Simulation summary

1. LiMn₃O₆ (No. 12): r²SCAN+U theoretical smallest direct gap 1.73 eV
2. Ba₃Pb₄Te₅Se₂ (No. 139): HSE06 hybrid DFT theoretical smallest direct gap 1.60 eV
3. (AsH₂Cl)(PH₂Cl) (No. 1): r²SCAN+D4 theoretical smallest direct gap 3.70 eV
4. Li₄PbSb₂ (No. 166): HSE06 hybrid DFT theoretical smallest direct gap 1.49 eV
5. PbS (P213): HSE06 hybrid DFT theoretical smallest direct gap 2.31 eV [measured: PbS (rocksalt, Fm-3m): smallest direct gap 0.41 eV (300 K)]
6. Na2BaGeO4 (I-42m): r2SCAN meta-GGA theoretical smallest direct gap 4.36 eV
7. BaCrF₄ (No. 140): DFT (PBE) theoretical smallest direct gap 2.13 eV
8. iodine dioxide (IO₂) (No. 43): HSE06 hybrid DFT theoretical smallest direct gap 3.28 eV
9. Cs₄Sr(O₂)₃ (No. 187): HSE06 hybrid DFT theoretical smallest direct gap 2.04 eV
10. ErBi₂O₄I (No. 123): HSE06 hybrid DFT (remark: 4f levels left out) theoretical smallest direct gap 2.83 eV
11. lanthanum lutetium oxide (LaLuO₃) (No. 161): PBE0 theoretical smallest direct gap 6.62 eV, density 7.96 g/cm3 [measured: LaLuO3 (Pnma): optical gap 5.6 eV (at an unstated temperature, on a single crystal)]
12. Ra2AcSbO6 (I4/m): r²SCANh theoretical smallest direct gap 5.19 eV, density 8.66 g/cm3, energy relative to the most stable decomposition products -69 meV/atom
13. Cs₂SnI₂Cl₂ (No. 42): r²SCAN+rVV10 theoretical smallest direct gap 1.74 eV [measured: Cs2SnI2Cl2 (I4/mmm): optical gap 2.62 eV]
14. NaMgBi (No. 129): HSE06 hybrid DFT theoretical smallest direct gap 0.77 eV, theoretical E_g^SOC 0.15 eV
15. Cs3NbF8 (I-42m): HSE06 hybrid DFT theoretical smallest direct gap 6.16 eV
16. RbLiLa₂S₄ (No. 166): HSE06 hybrid DFT theoretical smallest direct gap 3.64 eV